Crystal, Symmetry, System, Theory, Remark, Volume [Å³ per atom], experimental value
CuRhCoTi, F-43m, -, MACE-MPA-0 (machine-learned potential), -, 13, -
ordered CsYMg0.5Zn0.5Se3, Amm2, -, r²SCAN, -, 31, -
defect chalcopyrite zinc selenogallate, -, -, PET-OMAD-S (machine-learned potential), -, 24, -
ordered Ga0.8Al0.2N, I-4m2, under an applied pressure of 8 GPa, r²SCAN, -, 11, -
Zn3Mg3S2Te3Se, Cm, [010] axis strained uniaxially by +2%, PET-OMat-S (machine-learned potential), -, 27, -
HfGe, Cmcm, -, r2SCAN-L, -, 18, -
NiZrF6, Fm-3m, -, PET-OMat-S (machine-learned potential), -, 16, -
ordered In0.6Al0.4Sb, I-4m2, -, HSE06, -, 33, -
Ba3S2Te, P-3m1, -, AM05, -, 35, -
InRbSbH, P3m1, -, r2SCAN+D3(BJ), -, 29, -
TiMoN, Imma, -, SevenNet-l3i5 (machine-learned potential), doubtful: it relaxed to a cell whose proportions differ from the given one's by over 8%, 12, -
GaAl2Ag3Sc3Li3, Imm2, (001) plane strained biaxially by -0.5%, GGA-PBEsol, -, 16, -
Ti2In2O7, C2/m, (001) plane strained biaxially by -2%, r²SCAN, -, 13, -
CdAg3, Pm-3m, -, MS2, -, 17, -
ordered GaMo0.5W0.5O4F, P-4m2, -, r2SCAN+D3(BJ), -, 13, -
InPt2Sr2Si, P4mm, -, r²SCAN, -, 25, -
AuNa3O, Pm-3m, (001) plane strained biaxially by +1%, WC, -, 19, -
YLaIrZn, F-43m, -, r2SCAN-L, -, 23, -
In3Al2AsSb4, R3m, at 0.5 GPa, HSE06, -, 31, -
SnHfSe, P4/nmm, -, PET-OMAD-S (machine-learned potential), -, 21, -
Sc3K3Se2STe3, Cm, [100] axis strained uniaxially by +1.6%, GGA-PBEsol, -, 28, -
AuSr2, Cmce, -, r²SCAN, -, 42, -
SnHgSe2, P4/mmm, -, SCAN, -, 25, -
bct elemental silicon, I4/mmm, [001] axis strained uniaxially by +0.75%, spline MEAM (force field), -, 21, "unstrained Si (Fd-3m): volume = 20.02 Å³/atom (300 K, diffraction)"